Measurements on ScNbO4 (P2/c) find an optical gap of 4.8 eV (from a fit with excitons, not a Tauc plot, at room temperature, by diffuse reflectance, on a powder). HSE06 hybrid DFT gives scandium niobate (ScNbO4) in Cmmm (+0.8% uniaxial strain parallel to [100]) a theoretical minimum vertical band gap of 3.721 eV and an orientationally averaged effective hole mass (harmonic average) of 1.968 m₀.

r2SCAN meta-GGA gives Cl6 Fr2 Ga1 K1 in Fm-3m a conduction-band effective mass of 0.57 m₀.

DFT-LDA gives Bi1 Li9 Sb2 in Immm (biaxially strained by -1.5% in the (001) plane) an orientationally averaged effective hole mass (harmonic average) of 0.255 m₀.

SevenNet-l3i5 (machine-learned potential) gives Cu7 Ru3 in Cm a softest optical mode frequency at q = 0 (negative if unstable) of 70.65 cm^-1.

HSE06 hybrid DFT gives As1 W1 in Pnma (biaxially strained by +3% in the (001) plane) a cell volume per atom of 16.6 Å³ per atom.

r2SCAN meta-GGA gives sodium indate (NaInO2) in I-42d a cell volume per atom of 15.4 Å³ per atom.

r2SCAN meta-GGA predicts that Bi2WO6 in C2/m (-1.5% uniaxial strain along [010]) has a theoretical bandgap energy of 2.33 eV.

MACE-MPA-0 (machine-learned potential) predicts that Co1 Ir2 Pd1 Y2 in C2/m (remark: not the ground state) has an E_f of -0.64 eV per atom.

GW (G0W0@r2SCAN) gives Al3 Ga1 P4 in Pmm2 (biaxially strained by -0.75% in the (100) plane) a theoretical minimum vertical band gap of 2.407 eV.

r2SCAN meta-GGA gives Ca1 O4 Sn1 Zn2 in P2/m a cell volume per atom of 12.3 Å³ per atom.

evGW0@r2SCAN gives aluminum niobate (AlNbO4) in P2_12_12 (biaxially strained by -0.5% in the (100) plane) a theoretical minimum vertical band gap of 4.488 eV.

r2SCAN+SOC predicts that fergusonite lutetium niobate (-2% uniaxial strain parallel to [010]) has a cell volume per atom of 11.7 Å³ per atom.